DFT results

- Mn2 Se1 Te1 (P-6m2): r2SCAN meta-GGA magnetic moment 0.00 μB/atom
- Ba1 S2 (C2/c), (001) biaxial strain, ε = +2%: GGA-PBEsol volume 28.8 Å³/atom [measured: unstrained Ba1 S2 (C2/c): volume = 29.04 Å³/atom (diffraction)]
- Mo2 Se3 Te1 (P3m1), (0001) biaxial strain, ε = -1.2%: PBE+D3(BJ) (remark: doubtful) static dielectric constant 16.5
- C1 Se1 Sn1 Zn1 (I212121), -1.5% uniaxial deformation along [010]: GGA-PBE energy relative to the unstrained cell 0.970 meV/atom, uniaxial stress, positive in tension -0.963 GPa
- Ge2 Ti1 Zr1 (Pmmn): PET-OMat-S (machine-learned potential) volume 17.9 Å³/atom
- Co3 Mn2 Ni3 (P-4m2), +1% uniaxial deformation along [001]: GGA-PBE (remark: doubtful) magnetic moment 1.29 μB/atom
- Al3 P1 Sb2 (P3m1): HSE06 hybrid DFT calculated smallest direct gap 0.988 eV
- Bi1 O6 Sn2 Ta1 (Amm2): r2SCAN meta-GGA formation energy -1.79 eV/atom
- Al3 As2 N1 (P3m1): r2SCAN meta-GGA volume 18.3 Å³/atom
- B2 ZrRu: GGA-PBEsol density of states within about 0.2 eV of the Fermi level 0.307 states/eV per atom, mean Fermi velocity 6.949 10⁵ m/s
- Re1 Se1 Te1, 2D sheet: GGA-PBEsol (remark: without LO-TO splitting) highest zone-center phonon 253 cm-1
- As1 B3 Ga2 N4 (Imm2): r2SCAN meta-GGA (remark: doubtful) hole mass (harmonic mean over directions) 0.337 m_e